DFT results

ordered Sr$_{0.5}$Ca$_{0.5}$AuP (#164) was studied in DFT (PBEsol), where its volume equals 21.3 Å³ per atom.

Zn$_{2}$Co$_{2}$Ge (#164) (uniaxial strain ε = -2.4% along [11$\bar{2}$0]) was studied in DFT (PBEsol), where its volume equals 13.0 Å³ per atom.

In experiments on unstrained Nb3Au (Pm-3n), the volume is 17.73 Å³/atom (diffraction). Within HISS, Nb3Au (Pm-3n) (+1.5% biaxial strain in the (111) plane) is found to have a volume of 17.8 Å³ per atom.

AlGa$_{2}$P$_{3}$ (#156) was studied in PBEsol+D3(BJ), where its volume equals 20.1 Å³ per atom.

Zn$_{2}$NiSi (#139) was studied in hybrid DFT (HSE06), where its volume equals 12.8 Å³ per atom.

VZr$_{2}$N (#71) was studied in DFT (PBEsol), where its volume equals 15.7 Å³ per atom.

Within rigid-ion Morse (force field), B8 BaO (ε$_{biax}$ = -2% in the (10$\bar{1}$0) plane) is found to have a volume of 20.5 Å³ per atom.

ZnMoNb$_{2}$ (#123) (uniaxial strain ε = -2.25% along [110]) was studied in DFT (r2SCAN), where its volume equals 16.3 Å³ per atom.

Within DFT (LDA), Mg$_{2}$SCl$_{2}$ (#166) is found to have a volume of 19.2 Å³ per atom.

AlNi$_{2}$Ti (#194) was studied in DFT (r2SCAN), where its volume equals 13.1 Å³ per atom.

Al$_{3}$NiCoRu (#156) was studied in DFT (PBEsol), where its volume equals 12.1 Å³ per atom.

Heusler Co2MnGa (Fm-3m) was studied in rMS-RPBEl, where its volume equals 11.4 Å³ per atom.